Computed values

Compound, Symmetry, Case, measured, Functional, Remark, Result
monoclinic Ge3SiC, "C2/m, No. 12", "point defect B_C, site fraction 1/6", -, r²SCAN, -, energy of substitution -1.47 eV
orthorhombic Ti3Pt2Zn, "Pmma, No. 51", "point defect Mn_Ti (next to 6 Pt, 4 Ti and 2 Zn), site fraction 1/12", -, r2SCAN+rVV10, doubtful, mean density of states in a window of roughly ±0.4 eV centred on E_F 0.657 states/eV per atom; DOS spin polarization near E_F 10.15 %; total spin magnetic moment of the cell 9.379 μB; largest atomic spin magnetic moment 3.919 μB
Zr6GeSb2, P31m, "neutral Zr-on-Sb antisite, 27-atom cell, from the pure elements", -, OFR2, doubtful: it includes the strain energy of another functional's geometry, formation energy 3.71 eV
cubic InGa6AlN8, "F-43m, No. 216", "point defect N_i (q = 0), simulation box of 32 atoms", -, HSE, -, theoretical largest eigenvalue gap in the neighborhood of the Fermi level 1.765 eV; theoretical energy gap between occupied and unoccupied states 1.765 eV; total spin magnetic moment of the cell 1 μB; largest atomic spin magnetic moment 0.479 μB
orthorhombic Bi2SSe2(001) slab, "Pnma, No. 62", d_slab = 5.8 Å, -, GGA-PBEsol, -, IP 5.17 eV
monoclinic InGa3Se4, "Cm, No. 8", "2D slab, 2-layer", -, rVV10, -, average electron effective mass 0.13 m_e
orthorhombic AgInBi(100) slab, "Immm, No. 71", d_slab = 6.2 Å, -, SOGGA, -, workfunction 3.81 eV
rhombohedral B2PSb, "R3m, No. 160", "point defect Ge_P (site 2 of 2), site fraction 1/18", -, vdW-DF-cx, -, theoretical largest eigenvalue gap in the neighborhood of the Fermi level 0.372 eV; theoretical energy gap between occupied and unoccupied states 0.000 eV
hexagonal FeCo4Pt(10-10) slab, "P6/mmm, No. 191", d_slab = 3.5 Å, -, HSE, "doubtful: the cells may be in different spin or electronic states, so their differences needn't come from the stated change", workfunction 3.78 eV
cubic YRuZn4, "F-43m, No. 216", "point defect Y_Zn (q = 0), simulation box of 24 atoms", -, HSE, -, mean density of states in a window of roughly ±0.4 eV centred on E_F 0.264 states/eV per atom
monoclinic ZnCdS2, "Pm, No. 6", -, -, SevenNet-l3i5 (machine-learned potential), -, ΔH_mix relative to CdS (R3m) and ZnS (R3m) 10.82 meV per atom
rhombohedral Au2AgZn(11-20) slab, "R-3m, No. 166", d_slab = 13.1 Å, -, HSE, -, mean density of states in a window of roughly ±0.2 eV centred on E_F 0.231 states/eV per atom
BaRuIrAs2, -, "film with its surfaces parallel to the (100) planes, thickness of about 8 Å, with substitution of the outermost Ru by Co", -, LDA, -, workfunction 3.57 eV
tetragonal YSi2, -, "point defect Sb_Si, site fraction 1/36", -, vdW-DF-cx, doubtful: it includes the strain energy of another functional's geometry, energy of substitution 1.16 eV
trigonal Ta5WAl2C4, "P-3m1, No. 164", "point defect Va_Ta (q = 0) (site 3 of 3), vs. pure elements, 48 atoms/cell", -, r²SCAN, -, formation energy 4.59 eV
tetragonal Hf4RuRh3, "I4/mmm, No. 139", "point defect Nb_Hf, site fraction 1/16", -, SOGGA, -, mean density of states in a window of roughly ±0.4 eV centred on E_F 0.809 states/eV per atom
cubic ZnO2, "Pa-3, No. 205", "point defect Ge_Zn, site fraction 1/8", "ZnO2 (Pa-3): band gap = 4.6 eV (nanostructure, optical absorption)", DD-r2SCANH, -, theoretical largest eigenvalue gap in the neighborhood of the Fermi level 4.580 eV; theoretical energy gap between occupied and unoccupied states 4.580 eV
MnFe14Ga, Cmmm, "neutral Fe vacancy (site 6 of 6), 32-atom cell", -, r²SCAN, doubtful: the result may have an error that comes from the set-up or the analysis, average nearest-neighbor outward relaxation at the defect site -0.052 Å
monoclinic In8SeS7, "Pm, No. 6", "point defect O_S (site 4 of 7), site fraction 1/14", -, HSE, -, energy of substitution -0.94 eV
delta-GaSe, -, "2D slab, 3-layer", GaSe (P-6m2): ionisation energy = 5.4 eV (ultraviolet photoemission in ultrahigh vacuum), LDA, -, IP 5.31 eV
Ti4AgAl5, P4/mmm, -, -, HSE, -, mean density of states in a window of roughly ±0.4 eV centred on E_F 0.472 states/eV per atom
UAsS, P4/nmm, "(100) surface, 9.5 Å film", -, GGA-PBEsol, -, mean density of states in a window of roughly ±0.2 eV centred on E_F 1.807 states/eV per atom; DOS spin polarization near E_F 82.58 %; largest atomic spin magnetic moment 1.971 μB
Si2Se, -, "point defect Si_Se (q = 0) in a sheet, supercell size: 24 atoms, chemical potential limit: Se-rich", -, BLYP, doubtful: it includes the strain energy of another functional's geometry, formation energy 2.03 eV
TaW3S7Se, Pm, "neutral Se-on-W antisite (next to 5 S and 1 Se), 24-atom cell, from the pure elements", -, HSE06+D3(BJ), doubtful: it includes the strain energy of another functional's geometry, formation energy 5.99 eV